Calculated properties

When the Li-Sc-Ag compound LiSc2Ag [Fm-3m] is calculated with PBE, the volume is 20.2 A^3/atom.

We ran r²SCAN on the cesium manganese iron arsenide Cs3Mn2Fe4As6 [Immm] and found that its volume is 25.2 A^3/atom.

We ran PBE on the thorium platinum germanide ThPt4Ge12 [Im-3] and found that its volume is 19.4 A^3/atom.

When the Sc-Pd-In compound ScPd4In3 [P4/mmm] (treated as non-magnetic) is calculated with PBE, the volume is 18.0 A^3/atom.

We ran r²SCAN+U on the barium manganese oxide BaMn3O4 [P63mc] and found that its volume is 15.7 A^3/atom.

When RbZr2HTe2 [P4/mmm] is calculated with r²SCAN, the volume is 26.8 A^3/atom.

In the lab, CdIn2Te4 (I-4) shows a volume of 34.10 Å³/atom (diffraction). We ran PBE on defect chalcopyrite cadmium indium telluride and found that its volume is 37.3 A^3/atom.

We ran HSE06 on bismuth zinc titanate (Bi2ZnTiO6) [R3] and found that its volume is 12.9 A^3/atom.

We ran r²SCAN on the Ba-Sr-Pd compound Ba5Sr2Pd [I4/m] and found that its volume is 52.9 A^3/atom.

We ran r²SCAN on the lithium titanium tungsten oxide Li2TiWO6 [R3] and found that its volume is 10.0 A^3/atom.

When Th(SO4)2 [I-4m2] is calculated with r²SCAN+rVV10, the volume is 13.4 A^3/atom.

We ran r²SCAN on the lithium holmium antimonide Li2HoSb [Fm-3m] and found that its volume is 19.1 A^3/atom.

We ran r²SCAN on the copper nickel cobalt sulfide Cu2NiCo3S8 [R3m] and found that its volume is 15.1 A^3/atom.

In experiments on V3O5 (C2/c), the volume is 10.17 Å³/atom (diffraction). We ran r²SCAN+U on V3O5 [Cc] and found that its volume is 10.3 A^3/atom.

We ran PBE on LiCrVF6 [P42nm] and found that its volume is 11.5 A^3/atom.

When KCoSe2 [I-42d] is calculated with r²SCAN+rVV10, the volume is 24.7 A^3/atom.

When CuMgMn3Ti3O12 [P1] is calculated with r²SCAN, the volume is 10.2 A^3/atom.

When Cs2SnI2Cl2 [Fmm2] is calculated with HSEsol, the volume is 41.6 A^3/atom.

We ran PBE on the cesium potassium chromium chloride Cs2KCrCl5 [I4/mcm] and found that its volume is 36.1 A^3/atom.

We ran r²SCAN+rVV10 on the scandium hafnium tantalum oxide ScHfTaO6 [P42nm] and found that its volume is 12.0 A^3/atom.

We ran r²SCAN on pyrochlore Hg2Os2O7 and found that its volume is 12.4 A^3/atom.

When the lithium chromium fluoride Li2CrF4 [I-4] is calculated with r²SCAN+U, the volume is 12.2 A^3/atom.

We ran PBEsol on α-sodium aluminate [R-3m] and found that its volume is 9.5 A^3/atom.

When the silver molybdenum fluoride Ag3Mo3F22 [P4/m] is calculated with r²SCAN+U, the volume is 17.1 A^3/atom.

We ran rev-vdW-DF2 on AgAuBr2Cl2 [P21/c] and found that its volume is 26.2 A^3/atom.

We ran r²SCAN on TiVCN [P4/mmm] and found that its volume is 9.3 A^3/atom.

We ran r²SCAN on Na2Mn(SO4)F2 [C2/c] and found that its volume is 12.0 A^3/atom.

When Fe3CrO6 [P-1] is calculated with r²SCAN+U, the volume is 10.0 A^3/atom.

When NiBO3 [R-3] is calculated with r²SCAN+U, the volume is 8.3 A^3/atom.

When the potassium indium tin sulfide KInSn2S6 [P1] is calculated with r²SCAN+rVV10, the volume is 27.3 A^3/atom.

We ran r²SCAN on the lithium iron sulfide LiFeS2 [Pna21] and found that its volume is 19.9 A^3/atom.

Measurements on Ca2CdP2 (Cmc21) find a volume of 23.95 Å³/atom (296 K, diffraction). When the calcium cadmium phosphide Ca2CdP2 [Cmc21] is calculated with r²SCAN+rVV10, the volume is 23.4 A^3/atom.